Simulation summary

| formula | symmetry | case | theory | remark | result | observed |
|---|---|---|---|---|---|---|
| orthorhombic CoNi3Si8 | Cmmm, No. 65 | +0.5% biaxial strain in the (001) plane | WC | - | density of states within about 0.4 eV of the Fermi level 0.204 states/eV per atom; energy relative to the unstrained cell 0.635 meV/atom; mean in-plane stress, positive in tension 1.510 GPa | - |
| PtAs2O6 | P-31m | - | HSE06 | - | computed band gap 0.00 eV | - |
| triclinic W12TaMo | P-1, No. 2 | - | r²SCAN | - | density of states within about 0.4 eV of the Fermi level 0.388 states/eV per atom | - |
| sodium hexachloroniobate (NaNbCl6) | - | two-dimensional (2D) nanosheet | r²SCAN | - | mean electron mass 2.11 electron masses | - |
| hexagonal WBiI | P-6m2, No. 187 | at 1 GPa | rev-vdW-DF2 | - | density of states within about 0.2 eV of the Fermi level 0.943 states/eV per atom | - |
| rhombohedral LiAg3O2 | R-3m, No. 166 | - | r²SCAN+D3(BJ)-ATM | - | volume 16.0 Å³ per atom | LiAg3O2 (Ibam): volume 14.10 Å³/atom (diffraction) |
| Hf2ZrTiO8 | P-42m | -1% biaxial strain in the (001) plane | LDA | - | mean electron mass 1.92 electron masses | - |
| trigonal ordered InTe0.5Se0.25S0.25 | P3m1, No. 156 | - | PBE+D3(BJ) | doubtful: the gap is so narrow that the bands may be inverted | mean electron mass 0.06 electron masses | - |
| monoclinic LaHO2 | P21/m, No. 11 | -1.5% biaxial strain in the (001) plane | PBE+D3 | - | computed smallest direct gap 4.324 eV | - |
| InBPSb | Pmm2 | - | PBEsol | without LO-TO splitting | top optical phonon 756 cm⁻¹ | - |
| cubic perovskite barium metaplumbate | - | - | PBEsol | - | longitudinal speed of sound in a polycrystal 4.952 km/s; transverse speed of sound in a polycrystal 2.839 km/s; elastic Debye temperature 373.9 K | BaPbO3 (phase not stated): Debye temperature 166 K (oxygen-deficient, n-type) |
| AuAg9InSn | P4mm | +2% uniaxial strain along [001] | PBEsol | - | density of states within about 0.4 eV of the Fermi level 0.287 states/eV per atom; energy relative to the unstrained cell 0.661 meV/atom; uniaxial stress, positive in tension 0.739 GPa | - |